First-principles data

formula & symmetry & system & measured & theory & remark & result \\
\hline
Nb2MnSi2 & P4/mbm & Al substituting for Si, 1 in 12 & - & HSE06 & not the ground state & near-Fermi-level density of states (DOS, window half-width ≈ 0.4 eV) 0.295 states/eV per atom; near-E_F spin polarization 51.03 %; net spin magnetisation per cell 18.39 μ_B; maximum spin magnetic moment on a single atom 3.933 μ_B \\
(100) Cd2HgS3 surface & Cmc21, no. 36 & 12.4 Å film & - & PBEsol+D3 & - & VBM depth below vacuum 5.87 eV \\
Ge2Te3 & P-31m, no. 162 & - & - & rev-vdW-DF2 & - & V/N 29.4 Å³ per atom \\
Cd5ZnS3Se3 & Cm, no. 8 & neutral Cd-site vacancy (site 4 of 5), 24-atom cell, from the pure elements & - & r²SCAN+rVV10 & doubtful: it includes the strain energy of another functional's geometry & defect formation enthalpy ΔH_f 4.28 eV \\
BaSrSi & F-43m, no. 216 & neutral Si-site vacancy, 24-atom cell, from the pure elements & - & LDA & doubtful & defect formation enthalpy ΔH_f 1.95 eV \\
La6As2S & C2/m & - & - & AM05 & doubtful: it includes the strain energy of another functional's geometry & formation energy per atom -1.08 eV atom⁻¹ \\
Ti3MoNi2 & P4/mmm & (110) surface, 4.4 Å film & - & EAM (force field) & - & specific surface energy 1.69 J/m² \\
Co3Ga2Al2 & R-3m & - & - & LDA & doubtful: it includes the strain energy of another functional's geometry & formation energy per atom -0.42 eV atom⁻¹ \\
(100) InGaWO6 surface & P-421m, no. 113 & 9.4 Å film & - & PET-OMat-S (machine-learned potential) & - & specific surface energy 0.94 J/m² \\
CaHf4S8 & R-3m, no. 166 & substitutional Nb impurity at the Hf site (site 1 of 2), 1 in 8 & - & r2SCAN & doubtful & ΔE_sub 1.70 eV \\
barium trisulfide (BaS3) & Aea2, no. 41 & (100) facet, 6.8 Å film & BaS3 (P-421m): optical gap = 2.6 eV (give or take 0.1, at room temperature, from a Tauc plot of transmittance, on a polycrystalline film) & LDA & - & theoretical direct gap E_g,dir 1.065 eV \\
phi-AgIn2 & I4/mcm, no. 140 & substitutional Lu impurity at the In site, 1 in 16 & - & LDA & - & near-Fermi-level density of states (DOS, window half-width ≈ 0.4 eV) 0.398 states/eV per atom \\
ScZrRh6 & P4/mmm & - & - & PBEsol & - & theoretical energy gap 0.00 eV \\
Ba2Sr2HfTiS8 & Amm2 & - & - & r2SCAN & doubtful: the cell and its end members may not have kept one structure & enthalpy of mixing ΔH_mix from the I4mm end members BaSrTiS4 and BaSrHfS4 0.498 meV/atom \\
ScHf3Pt2 & - & (110) film, about 8 Å thick (on the ordered crystal's own axes), with Li for the outermost Sc & - & HSE06 & - & work function φ 3.48 eV \\
ordered Cd0.8Zn0.2S0.8Se0.2 & Imm2, no. 44 & substitutional In impurity at the Cd site (site 4 of 4), 1 in 12 & - & HSE06 & - & theoretical widest DOS gap near the Fermi level E_F 1.603 eV; theoretical electronic gap between occupied and empty levels 0.000 eV \\
MgHf2Ni4Al & P-3m1, no. 164 & - & - & SevenNet-l3i5 (machine-learned potential) & - & V/N 15.1 Å³ per atom \\
NiAs-type TiSe & P63/mmc & W substituting for Ti, 1 in 18 & - & r2SCAN & - & ΔE_sub 3.20 eV \\
Pd4Cu3Ga2 & P-3m1, no. 164 & - & - & r2SCAN & - & formation energy per atom -0.42 eV atom⁻¹ \\
(110) Sc2FeIn surface & P4/mmm, no. 123 & 6.7 Å film & - & r2SCAN & - & average nearest-neighbor distance 2.781 Å; vertical distance between the film's topmost and bottommost nuclei 4.946 Å; shortest interatomic distance d_min 2.561 Å \\
(100) NbRh2Zn surface & I4/mmm, no. 139 & 8.1 Å film & - & r²SCAN+D3(BJ)-ATM & - & near-Fermi-level density of states (DOS, window half-width ≈ 0.2 eV) 0.783 states/eV per atom \\
SrAl2Te4 & - & (100) film, about 12 Å thick (on the ordered crystal's own axes), with Se for the outermost Te & - & HSE06 & - & theoretical energy gap 2.68 eV \\
BaLa2O4 & Cmcm, no. 63 & substitutional P impurity at the O site (next to 2 Ba and 2 La), 6.25% P & - & optPBE-vdW & - & theoretical widest DOS gap near the Fermi level E_F 1.150 eV; theoretical electronic gap between occupied and empty levels 0.206 eV \\
(10-10) V4Au2CN surface & P-3m1, no. 164 & 10.1 Å film & - & HSE06 & doubtful: it includes the strain energy of another functional's geometry & specific surface energy 2.50 J/m² \\